Task: estimate the PET-OMAD-S+D3(BJ) (machine-learned potential) result for In2AlB3N6 (space group P-6).
Answer: lowest zone-center optical phonon frequency (negative if imaginary) -77.79 1/cm

Task: estimate the vdW-DF-cx result for SiO₂ (space group Cc, No. 9).
Answer: V/N 13.5 Å^3/atom
As measured, it has a volume of 14.74 Å³/atom (diffraction).

Q: What does optB88-vdW give for anti-NiAs-type NbN (remark: doubtful: it includes the strain energy of another functional's geometry)?
A: The formation energy from the elements is -1.33 eV/atom.
Measurements on NbN (phase not stated) find a formation enthalpy of -59 kcal/mol (298 K).

Q: What does PET-MAD-S 1.6 (machine-learned potential) give for Pt₄TiZr₃Si₄ (space group Pm, No. 6) (ε_biax = +2% in the (001) plane, all other strains zero)?
A: The elastic strain energy is 14.85 meV per atom and the average in-plane stress (tensile positive) is 7.166 GPa.

Task: estimate the PBEsol result for Ni₃CoFe₂Mn₂ (space group P4mm, No. 99) (at 10 GPa).
Answer: largest single-site spin moment (m_max) 2.206 μ_B

Q: What does vdW-DF-cx give for Cu₂Co (space group I4/mmm, No. 139)?
A: The average DOS within approximately ±0.2 eV of the Fermi level is 0.845 states/eV per atom, the mean carrier speed at the Fermi energy is 3.498 10⁵ m/s, the spin polarisation of the electronic states near the Fermi level is -61.84 % and the largest single-site spin moment (m_max) is 1.527 μ_B.

Q: What does HSE06@PBE give for GeHf₂N₄ (space group R3m, No. 160)?
A: The calculated energy band gap is 1.47 eV.

Q: What does rev-vdW-DF2 give for AlBSb₂ (space group Pmma, No. 51)?
A: The V/N is 25.8 Å^3/atom.